First-principles data

With DFT-r2SCAN, we obtain for Sc6Se5 (C2/m, No. 12) a shear modulus of elasticity of 38 GPa and an elastic modulus of 98 GPa. With r²SCANh, we obtain for CuZn2AlSe4 (I-42m, No. 121) an average volume per atom of 22.1 Å³ per atom. Calculations on gadolinium aluminum garnet (Gd3Al5O12) with DFT-r2SCAN (remark: the magnetic order is undecided) yield a net spin moment of 0.00 μ_B/atom. Calculations on ferroelectric LiTaO3 (R3c) with DFT-r2SCAN yield a lattice contribution to the thermal conductivity at room temperature, maximized over direction (Boltzmann equation, r2SCAN functional) of 8.28 W/m-K. With r²SCAN+rVV10, we obtain for terbium disulfide (P2_1/c, No. 14) a shear modulus of elasticity of 52 GPa and an elastic modulus of 131 GPa. Calculations on Ca5Sn2As6 (Pbam, No. 55) (gap: G0W0, wavelength: 248, period: 100, width: 30, height: 150) with r²SCAN with the gap of G0W0@r²SCAN, with independent particles yield a film refractive index at 248 nm of 2.48 and a film k at 248 nm of 2.38. Calculations on kesterite AgCuZnSnSe4 with HSE06+D3 yield an average volume per atom of 23.8 Å³ per atom. Calculations on scandium pyrosilicate (P2_1/c, No. 14) with DFT-r2SCAN yield a ρ_calc of 3.34 g/cc, an E_hull (compound itself excluded from the hull) of 64 meV/atom and a crystal binding energy relative to isolated atoms of 6.77 eV/atom. Experimentally, Sc2Si2O7 (C2/m) has a density of 3.39 g/cm³. Calculations on monoclinic disilver carbonate with DFT-HSE06 yield a net spin moment of 0.00 μ_B/atom. With DFT-r2SCAN, we obtain for a (101)-oriented surface of Fe4Ge (I4/m, No. 87) a surface energy σ of 2.02 J m⁻². With DFT-HSE06, we obtain for Ca3AlSb3 (Pnma, No. 62) a calculated bandgap energy of 0.81 eV. Experimentally, it has a band gap of 0.65 eV. With DFT-HSE06, we obtain for BaYCuS3 (Cmcm) a calculated bandgap energy of 2.11 eV. With DFT-r2SCAN, we obtain for HfGeO4 (I41/a) a lattice contribution to the thermal conductivity at room temperature, maximized over direction (Boltzmann equation, r2SCAN functional) of 13.83 W/m-K. Calculations on BaSn3O4 (P-62c, No. 190) with r²SCANh yield an average volume per atom of 19.4 Å³ per atom. With Boltzmann equation in the hybrid HSE06, we obtain for PmS2 (P2_1/c, No. 14) a relative coherence contribution to the lattice thermal conductivity at room temperature (BTE, HSE06) of 5.58 %, a lattice thermal conductivity anisotropy ratio κ_max/κ_min at room temperature (BTE, HSE06) of 1.17, a smallest principal value of the HSE06 BTE lattice thermal conductivity tensor at room temperature of 2.65 W/m-K, an avg. phonon linewidth/frequency (300 K, BTE, HSE06) of 1.80 % and a directionally averaged HSE06 κL at room temperature of 2.9 W/m-K. Calculations on Sr6HfO8 (Fm-3m, No. 225) with DFT-HSE06 yield a calculated direct band gap of 5.12 eV. With DFT-r2SCAN, we obtain for the (120) surface of FeCo2B (Pnma) a surface energy σ of 2.82 J m⁻². With DFT-r2SCAN, we obtain for Mg2TeSe (R3m) a lattice contribution to the thermal conductivity at room temperature, maximized over direction (Boltzmann equation, r2SCAN functional) of 14.13 W/m-K and an increase in κL from natural abundance to isotopically pure at room temperature in r2SCAN of 6.2 %. Calculations on CuAu-type In0.5Ga0.5P with DFT-HSE06 yield a net spin moment of 0.00 μ_B/atom. Calculations on ordered ZnSe0.75S0.25 (R3m, No. 160) with r²SCAN+rVV10 yield a lattice contribution to the thermal conductivity at room temperature, maximized over direction (Boltzmann equation, r2SCAN functional) of 16.91 W/m-K. Calculations on Sc4Sb3Te (Cmmm, No. 65) with DFT-r2SCAN yield a ρ_calc of 5.49 g/cc, an E_hull (compound itself excluded from the hull) of 8 meV/atom, a crystal binding energy relative to isolated atoms of 4.45 eV/atom and a density of states at the Fermi level of 0.29 per eV per atom. With DFT-r2SCAN, we obtain for a (20-21)-oriented surface of ordered Ge0.75Si0.25O2 (P3_221, No. 154) a surface energy σ of 1.26 J m⁻². With DFT-r2SCAN, we obtain for Sc4Pd2In5 (P2/m, No. 10) a net spin moment of 0.00 μ_B/atom. Calculations on ordered PbZr0.2Ti0.8O3 (Cmm2, No. 35) with DFT-HSE06 yield an E_form of -2.40 eV/atom. Calculations on ordered InSb0.75P0.25 (I-42m, No. 121) with DFT-HSE06 yield an E_form of -0.23 eV/atom. Calculations on a (102)-oriented surface of CdGa2GeAs4 (I-42m, No. 121) with r²SCAN+rVV10 yield an IP of 5.15 eV. Calculations on ScZr2Bi (I-4) with DFT-r2SCAN yield a calculated bandgap energy of 0.00 eV. With DFT-HSE06, we obtain for calcium zinc oxysulfide (P6_3mc, No. 186) a calculated direct band gap of 3.96 eV, a ρ_calc of 3.65 g/cc and an E_hull (compound itself excluded from the hull) of 3 meV/atom. Experimentally, it has an optical gap of 4.5 eV (the peak of the host exciton's band, not its onset, at 10 K, by luminescence excitation spectroscopy, on a powder) and a density of 3.66 g/cm³ (hexagonal, calculated from lattice parameters). Calculations on MgZr3Zn4 (I4/mmm, No. 139) with linear response in r²SCAN yield a total EPC strength of 0.23. Calculations on As2O5 (P212121) with r²SCAN+rVV10 yield an E_form of -1.26 eV/atom. When it is measured, the formation enthalpy is -924.9 kJ/mol. With rev-vdW-DF2, we obtain for AuAsS (P2_1, No. 4) a net spin moment of 0.00 μ_B/atom. Calculations on defect chalcopyrite cadmium indium selenide (I-4, No. 82) with DFT-HSE06 yield a minimum vertical separation between the two lowest conduction bands near the CBM (HSE06, up to 5 eV) of 1.78 eV.